[r²SCAN+rVV10] ZrO2 with the monoclinic P21/c structure, Mg acceptors on 3.12% of the cation sublattice, O-site vacancies (1.56%) providing charge compensation, clamped to the polar phase's (001) plane at 0% biaxial strain, in its own lowest orientation, one quasi-random Zr31MgO63 cell: mass density ρ = 5.760 g cm⁻³, effective polar vibrational mode frequency = 351 cm^-1
[PBEsol + Kubo-Greenwood] NbSi2 (P6222), antisite disorder, long-range order parameter 0.90, where 1 is ordered and 0 random, atoms at rest, averaged over directions (remark: not checked against measurements): residual electrical resistivity = 151 uOhm cm
[RPBE on r²SCAN geometries] intermetallic CuAl2 (No. 140), Si_Al, rich limits set by the pure elements or spontaneous vacancies, ignoring other compounds (remark: not checked against measurements): defect formation energy of dissolved Si, Cu-rich chemical potentials, bulk Si reference = 0.19 eV, defect formation energy of dissolved Si, Al-rich chemical potentials, bulk Si reference = 0.42 eV
[DFT-HSE06] •Si≡N3 defect near the interface of Si3N4 on polar-face GaN, 1.0 Å into the amorphous Si3N4 from interface 2, the N face, (000-1), of GaN against Si3N4, total charge 0, reaction: Si• + HF → Si-F + H (remark: one path at one site in one model; the released atom ends up bonded, not free; not checked against measurements): Ea (forward) = 0.27 eV
[PBE0-D3(BJ)] gaseous SiF4(NCMe), NCMe: acetonitrile: dipole moment = 5.39 D, orbital energy of the HOMO = -9.88 eV, computed E_LUMO − E_HOMO = 9.37 eV, zero-point vibrational energy = 154.3 kJ/mol, standard absolute molar entropy, 298 K = 422 J/(mol K), harmonic wavenumber of the strongest infrared band = 1031 cm^-1
[scalar-relativistic r²SCAN] free pair of neutral sulfur and yttrium atoms, lowest electronic state found, classical scattering by the repulsive part of the potential, Y striking S at rest, by laboratory energy (remark: not checked against measurements): Sn at 377 eV = 591 eV Å², Sn at 1132 eV = 1060 eV Å², Sn at 3773 eV = 1690 eV Å², Sn at 11319 eV = 2420 eV Å²
[rev-vdW-DF2] interstitial O atom beneath the CoSi2(111) surface with Si termination, 2.0 O atoms/nm², most stable site up to 2.58 Å deep (remark: this method missed its lab check on pure metals; the thin clean slab is slightly more stable with its upper planes slid): E_abs (O reference: H2O(g) − H2(g), exothermic if < 0) = 1.21 eV, energy with respect to surface-adsorbed O = 1.34 eV
[DFT-HSE06] interstitial H in loosely packed, low-density amorphous InGaZnO4 (4.75 g/cm³), 168-atom sample no. 4, Fermi level at the conduction band minimum, against ½H2 (remark: a learned potential made the glass; the activation energy is too high, to judge by measurements): sum of the lowest formation energy and the long-range migration barrier, charge +1 = 0.56 eV
[r²SCAN+rVV10] Zr2Al2O7 (amorphous), reaction Al-O + HF → Al-F + H-O of one molecule with one Al-O bond, at one 1.74 Å bond picked for a low transition state, with the attacked Al bonded to 4 O, and the leaving O to 2 Al and 1 Zr at angles of 115° and 129° to the bond, in the product (remark: a learned potential made the glass; other bonds change too; the molecule splits at another bond first; the attacked bond doesn't fully break): net Bader charge of the aluminum atom under attack = 2.51 e, atoms-in-molecules (AIM) net charge of the leaving oxygen = -1.49 e, atoms-in-molecules (AIM) net charge of the molecule's fluorine = -0.87 e, net Bader charge on the transferring H = 0.65 e
[rev-vdW-DF2] reaction cyclo[CH2CH2CH2CHCHCH]* → chd* + H* on Mo/N-terminated β-Mo2N(001), chd: 1,3-cyclohexadiene: transition-state C–H bond length for the bond being broken = 1.61 Å, absolute value of the transition-state imaginary frequency, frozen slab = 881 cm^-1, net adsorbate charge at the transition state from Bader analysis = -0.95 e, ΔE_ZPE‡ for the forward reaction = -0.14 eV
[transition-state theory on ωB97M-V//r²SCAN+rVV10 (no better than guessing on published processes)] Si0.5Ge0.5(100)-(2×1), with one Cl on each dimer atom versus amorphous SiO2 with 4.1 OH per nm², initial uptake of Ge2H6 with no inhibitor, precursor at 10 Pa (remark: r2SCAN+rVV10 missed its lab check on sticking probabilities; first steps on ideal surfaces, not a film's selectivity; one patch of a glass that a learned potential made; the limits are for a further step that takes 1 s or no time; the slab has a lower form; this approach missed its lab check on selectivity; uptake on Cl-terminated SiGe may be too low): lower bound on log10 of the ratio of the uptake rate on Cl-terminated SiGe to that on SiO2 at 400 °C = -4.2, lower bound on log10 of the ratio of the uptake rate on Cl-terminated SiGe to that on SiO2 at 500 °C = -5.3, lower bound on log10 of the ratio of the uptake rate on Cl-terminated SiGe to that on SiO2 at 600 °C = -6.2, upper bound on log₁₀[r_uptake(Cl-terminated SiGe)/r_uptake(SiO2)] at T = 400 °C = 0.4, upper bound on log₁₀[r_uptake(Cl-terminated SiGe)/r_uptake(SiO2)] at T = 500 °C = 0.4, upper bound on log₁₀[r_uptake(Cl-terminated SiGe)/r_uptake(SiO2)] at T = 600 °C = 0.4
[B3LYP-D4/C-PCM] Ge–Ge bond scission by aqueous HF2⁻ in Ge(SiH3)2(OH)-GeH3 (SiGe cluster model), 3 further explicit waters, etchant at 1 mol/L, direct path with no adduct (remark: this method missed its lab check; ωB97M-V's barriers for Ge and SiGe are far above those from measured etch rates): free energy rise between the two structures that determine the ωB97M-V barrier (25 °C) = 150.1 kJ/mol
[rev-vdW-DF2] bare monoclinic WO3(001), ordered monolayer of the amine C12H27N (R-NH2 → RNH2*, R = dodecyl), 1.84 molecules per nm², 1 per cell: count of tail torsion angles in the gauche state = 0 per cell, average number of bonds to the surface = 1 per molecule, N–W adsorption bond length (N of the molecule, W of the surface) = 2.35 Å
[rev-vdW-DF2] overlayer of C6H6 on Al-terminated Al3Ti(110), 1.87 nm² cell: work function of the adsorbate-covered surface at 2.1 per nm² = 3.83 eV, mean atoms-in-molecules (Bader) net charge per adsorbate at 2.1 per square nanometre = -0.06 e
[r²SCAN with semicore states] amorphous In-Ga-Zn-O (In:Ga:Zn = 2:2:1), Zn atom (bonded to 5 O at 2.01 to 2.28 Å), defect-free, quenched sample 2 (remark: such values missed their lab check; a learned potential made the glass): ⁶⁷Zn quadrupolar coupling constant C_Q = -15.7 MHz
[a collision-limit estimate on CCSD(T)//PBE0-D3(BJ)] gas-phase reaction SiH3(SiMe3) → SiH3 + SiMe3 (remark: not checked against measurements): log10 of an upper bound on the high-pressure rate constant in s⁻¹ at 200 °C = -17.5, log10 of an upper bound on the high-pressure rate constant in s⁻¹ at 300 °C = -11.2, log10 of an upper bound on the high-pressure rate constant in s⁻¹ at 400 °C = -6.9
[DFT-r2SCAN] an N vacancy near the interface of Al2O3 on Al0.25Ga0.75N(0001), 1.5 Å into the Al0.25Ga0.75N from interface 1, the Ga face, (0001), of Al0.25Ga0.75N against Al2O3, at a site bonded to 1 Al + 3 Ga, Fermi level at the VBM of Al0.25Ga0.75N, against N2 molecules (remark: one site in one model; not checked against measurements): formation energy of the defect with charge q = 0 = 4.59 eV, formation energy of the defect with charge q = -1 = 7.37 eV, formation energy of the defect with charge q = -2 = 10.98 eV, formation energy of the defect with charge q = -3 = 14.69 eV
[HSE06//r²SCAN+rVV10] a rearranged form of amorphous SiO2 with OH, after adsorbing 1.4 HCl per nm², 1.45 nm² cell (remark: a rebuilt layer, which a real surface needn't reach; one patch of a glass that a learned potential made): valence band edge of the top half of the slab, referenced to the vacuum level = -9.38 eV, CBM of the slab's upper half vs. vacuum = -2.01 eV
[scalar-relativistic ωB97M-V] free pair of neutral molybdenum and thallium atoms, lowest electronic state found, relative to the separate atoms (remark: not checked against measurements): pair potential V(r) at r = 0.9 Å = 451.3 eV, pair potential V(r) at r = 1 Å = 283.1 eV
[ωB97M-V/SMD//B3LYP-D4 with no outer waters] aqueous [Al(C2O4)(H2O)4]⁺, octahedral, singlet, ligand bound by 2 carboxyl O; ligand, in any protonation state: oxalate: Wiberg bond order, Al–carboxyl O (minimum) = 0.41, maximum Al–O(carboxyl) Wiberg bond index (WBI) = 0.42, smallest Al–O(water) Wiberg bond index (WBI) = 0.35, max. WBI(Al–OH2) = 0.37
[HISS] threefold-coordinated Si atom with one dangling bond and three Si neighbours, near the interface between SiO2 and Si(001) (model no. 3), 0.8 Å into the Si from interface 2, total charge -1, reaction: Si-H + H in a bond of the channel → bare Si + H2 (remark: one path at one site in one model; the bonds that change differ from those named; the products have a lower arrangement; the same calculation in HSE06 missed its lab check): energy of the final state relative to the neutral dangling bond alone, H2 in the gas and an electron at the conduction edge of Si = 0.57 eV
[binary-encounter-Bethe (BEB) theory on Hartree-Fock orbitals with an ωB97M-V threshold] gaseous WO2I2, name: diiododioxotungsten (remark: not checked against measurements; Hartree-Fock's electronic state may differ from DFT's): σ_max (total electron-impact ionization) = 15.1 Å², electron energy at the ionization cross section maximum = 70 eV
[HSE06 at r²SCAN's lattice] Si, O_i-Se_Si, charge +1, Cs symmetry, local vibrational mode: the 2nd highest of 2, mostly of atoms other than the defect's O: harmonic mode frequency ω (64-site supercell, Brillouin zone sampled at one point) = 648 cm^-1
[r²SCAN+rVV10//rev-vdW-DF2] PtF4 (Fdd2) (remark: not checked against measurements; has imaginary modes): formation energy from the elements = -1.46 eV/atom [lab value: formation enthalpy = -681.2 kJ/mol (at 298 K, by solution calorimetry)]